Simulation summary

r2SCAN+D4 predicts that carbon dioxide phase I has a calculated direct gap E$_g$,dir of 7.512 eV.
HSE06+D3(BJ) predicts that C$_{10}$H$_{11}$NTe (P$\bar{1}$) (pressure: 4 GPa) has a calculated E$_g$ of 3.34 eV.
AM05 predicts that Ca3SeO6 (R-3) has a calculated direct gap E$_g$,dir of 3.377 eV.
MACE-MPA-0 (machine-learned potential) predicts that Ni$_5$SnAs$_2$ (Immm) has a volume per atom of 13.9 A^3/atom.
r2SCAN-L predicts that Ca3LaSe4 (Cmmm) has a density of electronic states g(E) within roughly 0.2 eV on either side of the Fermi level of 0.298 states/eV per atom.
r2SCAN predicts that sodium aluminum tungstate (P$\bar{3}$m1) (remark: doubtful: two programs disagree under PBEsol) has a 193 nm extinction coefficient of 0.935.
rev-vdW-DF2 gives Ga4TeSe3 (Cm) (+1.6% uniaxial strain along [010]) an average electron effective mass of 0.09 mₑ.
LDA predicts that ilmenite-type calcium stannate (shear strain of +2.25% between the [1$\bar{1}$00] and [11$\bar{2}$0] directions) has a calculated direct gap E$_g$,dir of 3.276 eV.
Experimentally, Sc0.2Al0.8N (alloy, wurtzite, P63mc) has a static permittivity of 15 (film, along c, 300 K, capacitance-voltage). PBEsol gives ordered Sc$_{0.2}$Al$_{0.8}$N (Immm) a static k value of 27.3.
GFN1-xTB (tight binding) predicts that Pd$_7$Tl (Fm$\bar{3}$m) (remark: without LO-TO splitting) has a highest phonon wavenumber at q = 0 (without LO–TO splitting) of 180 cm-1.
TASK gives Y$_2$GaAlN$_4$ (C2/m) (under uniaxial strain of +0.5% in the [010] direction) a calculated direct gap E$_g$,dir of 2.669 eV.
MACE-MPA-0 (machine-learned potential) gives OsAg$_2$CuO$_4$ (P2/m) (remark: doubtful: it relaxed to a cell whose proportions differ from the given one's by over 8%) a lowest optical-branch frequency at the BZ center (negative for an imaginary mode) of 57.99 cm-1.